First-principles data

tin(II) sulfide (P6_3mc) by MACE-MPA-0 (machine-learned potential) (remark: doubtful) => volume 30.7 Å³/atom; vs lab value: SnS (Pnma): volume = 24.31 Å³/atom (diffraction)
Cu2CdSiO2Te2 (C2) by HSE06 => computed bandgap 1.47 eV
In4Ga2P5As (P3m1) by GW (G₀W₀@HSE06) => computed minimum direct energy gap 1.137 eV
Sc2ZnAl (P4/mmm) by HSE06 => volume 19.0 Å³/atom
AgAl (P2_13) by r²SCAN-L => computed bandgap 0.00 eV
NaAg2AlF6 (Fm-3m) by HSE06+BSE => ground-state direct-exciton binding energy 2.152 eV
TaCo5Zn4 (P4/mmm), keeping the TaPd5Zn4 lattice by r²SCAN+rVV10 => average DOS within approximately ±0.2 eV of the Fermi level 0.585 states/eV per atom, spin polarisation near the Fermi level -18.44 %, largest atomic spin magnetic moment 1.734 μB
CsCl-type cobalt monosilicide (Pm-3m), uniaxial [001] strain of -0.8% by N12 => net spin moment 0.23 μ_B/atom
ZrCu4Cd (F-43m) by PET-OMat-S (machine-learned potential) => formation energy from the elements -0.14 eV atom⁻¹
Ti3SbTe6 (R-3) by v2-sregTM => average DOS within approximately ±0.2 eV of the Fermi level 0.792 states/eV per atom
Y4AsP2Sb (Imma), Imma order with 62% unlike pairs by r2SCAN => volume 25.2 Å³/atom
CaPdSi (P21/c) by PBEsol => average DOS within approximately ±0.4 eV of the Fermi level 0.396 states/eV per atom, Hill shear modulus 37.13 GPa, Young's modulus (Voigt–Reuss–Hill average) 95.47 GPa, Poisson's ratio (Hill) 0.285, polycrystalline longitudinal sound velocity 4.936 km s⁻¹, transverse wave speed cT in a polycrystalline solid 2.705 km s⁻¹
TaCoSi (F-43m) by HSE06 (remark: doubtful: it includes the strain energy of another functional's geometry) => total energy with respect to the Pnma structure 66.78 meV atom⁻¹
In2Te (Fmm2) by LDA => volume 29.6 Å³/atom
La2NiCdO6 (R3), R3 order with 43% unlike pairs by r2SCAN => directionally averaged hole effective mass (harmonic mean) 3.920 mₑ, energy per atom referenced to the R-3-ordered phase with 57% unlike pairs 84.38 meV atom⁻¹
Pb3Cd2S3Te2 (R3m) by HSE06 => volume 26.9 Å³/atom
H2Ca2O3 (P-3m1), +1.6% strain along [11-20], no Poisson relaxation by HLE17 (remark: doubtful) => directionally averaged hole effective mass (harmonic mean) 2.121 mₑ
Ru2NiSi2 (P3m1) by MACE-MPA-0 (machine-learned potential) => volume 14.7 Å³/atom
Pb2CdBr6 (P-31m), -1.5% uniaxial strain along [11-20] by MS-B86bl => computed bandgap 3.18 eV
Mn4Pd3Ni (I4/mmm) by PBEsol => lowest zone-centre optic mode frequency (negative when imaginary) 117.0 cm-1
MnPd (P4/mmm), under biaxial strain of +3% in the (001) plane by SevenNet-0 (machine-learned potential) (remark: not the ground state; doubtful: it relaxed to a cell whose proportions differ from the given one's by over 8%) => elastic strain energy -0.034 meV atom⁻¹, average of the two in-plane principal stresses (tension taken as positive) 0.035 GPa
Sr2PtAuGa12 (I4/mmm), under biaxial strain of +3% in the (100) plane, other dimensions fixed by LDA => average DOS within approximately ±0.4 eV of the Fermi level 0.315 states/eV per atom
CaCd2P2 (P-3m1), +2% biaxial strain in the (0001) plane, other dimensions held by LDA => computed bandgap 0.73 eV; vs lab value: unstrained CaCd2P2 (P-3m1): band gap = 1.58 eV (powder, photoluminescence)
Zr5In2Ge (I4/mmm) by PBEsol => average DOS within approximately ±0.2 eV of the Fermi level 0.842 states/eV per atom